Calculated properties

When CaLaN4 (#5) is calculated with PBEsol, the longitudinal sound speed in the polycrystalline material is 5.283 km/s, the transverse elastic wave velocity in the polycrystal is 2.779 km/s and the θD from elastic constants is 388.2 K.
We ran HISS on K2PtSe2 (#71) and found that its calculated band-gap energy is 2.49 eV.
We ran rMS-RPBEl on Cs3Bi3Te2SSe3 (#8) (remark: doubtful) and found that its harmonic mean of the directional hole effective masses is 0.870 m0.
We ran HISS+SOC on LaYCN2O2 (#156) (at 15 gigapascals) and found that its atomic volume is 13.7 A^3/atom.
When BaBi2O4 (Cmcm) is calculated with HSE06, the ρ is 8.509 g/cm³, the average nearest-neighbor distance is 2.373 angstrom, the cell parameter a is 3.531 angstrom, the length of lattice vector b is 11.77 angstrom, the length of lattice vector c is 11.63 angstrom and the average distance from the Bi site to its 6 nearest neighbors is 2.414 angstrom.
We ran MACE-MPA-0+D3(BJ) (machine-learned potential) on AlGaSi2O6 (P31m) and found that its Hill shear modulus is 74.34 GPa, its Hill Young's modulus EH is 192.0 GPa, its Γ-point frequency of the computational cell's topmost phonon branch is 781.2 cm-1, its ΔE_mix vs. P-31m GaSiO3 and P-31m AlSiO3 is -24.36 meV atom⁻¹, its Poisson's ratio from the Hill-averaged bulk and shear moduli is 0.291 and its longitudinal sound speed in the polycrystalline material is 8.351 km/s.
When Al2S2Te (#109) is calculated with HSE06, the calculated band-gap energy is 3.57 eV.
We ran PBEsol on B3 ZnO (+2.4% uniaxial deformation along [001]) and found that its E_strained − E_unstrained is 1.173 meV atom⁻¹ and its longitudinal stress in uniaxial tension (+) or compression (−) is 1.436 GPa.
We ran OFR2 on Mg2CdZnSe4 (P-4m2) and found that its formation energy is -1.00 eV atom⁻¹.
When PtIn2 (#225) is calculated with PET-OMAD-S (machine-learned potential), the atomic volume is 21.6 A^3/atom. As measured, PtIn2 (Fm-3m) has a volume of 21.37 Å³/atom (diffraction).
When InGa3P3Sb (#156) (at 1 gigapascals) is calculated with PBE0, the calculated minimum direct energy gap is 0.975 eV.
We ran r2SCAN on BaSiTeO6 (#188) and found that its harmonic mean of the directional hole effective masses is 1.858 m0.